Calculated properties

HSE06 run on Cu2O2F (space group C2/c) finished: calculated energy band gap = 0.89 eV
HSE06 run on Rb3BiF7 (rubidium bismuth fluoride) (space group Cm) finished: calculated energy band gap = 1.41 eV
HSE06 run on GaV4S8 (space group F-43m), on the r2SCAN structure finished: calculated energy band gap = 0.53 eV [measured: band gap = 0.26 eV (cubic lacunar spinel, single crystal, 300 K, infrared reflectivity)]
HSE06 run on Rb2MgCrF6 (rubidium magnesium chromium fluoride) (space group I4/mmm) finished: calculated energy band gap = 4.44 eV
r²SCAN+rVV10 run on Cs2Hg2NpSe5 (cesium mercury neptunium selenide) (space group P2/c) finished: calculated energy band gap = 1.01 eV
HSE06 run on spinel FeCr2S4 finished: calculated energy band gap = 1.64 eV
r²SCAN run on Cs3BiF7 (cesium bismuth fluoride) (space group Cm) finished: calculated energy band gap = 0.52 eV
G0W0@PBE run on BaCrO4 (space group Pnma), on the r2SCAN structure finished: calculated energy band gap = 5.05 eV [measured: band gap = 2.63 eV]
GW (G0W0@r²SCAN) run on Cu2Ga2Se3S (space group C2) finished: calculated energy band gap = 1.54 eV [measured: CuGaS0.5Se1.5 (alloy, I-42d): band gap = 1.87 eV (experimental value quoted from Samanta)]
GW (G0W0@r²SCAN) run on V2WO6 (vanadium tungsten oxide) (space group P4_2/mnm) finished: calculated energy band gap = 0.62 eV
HSE06 run on Ba2CaPdO6 (barium calcium palladium oxide) (space group Fm-3m) finished: calculated energy band gap = 0.20 eV
HSE06 run on ZnRh1.5V0.5O4 (space group Fd-3m), random mixed crystal finished: calculated energy band gap = 2.62 eV
GW (G0W0@r²SCAN) run on BaYCuSe3 (space group Cmcm) finished: calculated energy band gap = 2.13 eV
G0W0@HSE06 run on zircon-type LuVO4, on the r2SCAN structure finished: calculated energy band gap = 5.26 eV [measured: band gap = 3.76 eV (optical absorption)]
HSE06 run on BaNiNpSe3 (space group Cmcm) finished: calculated energy band gap = 0.37 eV
HSE06 run on Mg2ScI6 (magnesium scandium iodide) (space group P-1) finished: calculated energy band gap = 1.45 eV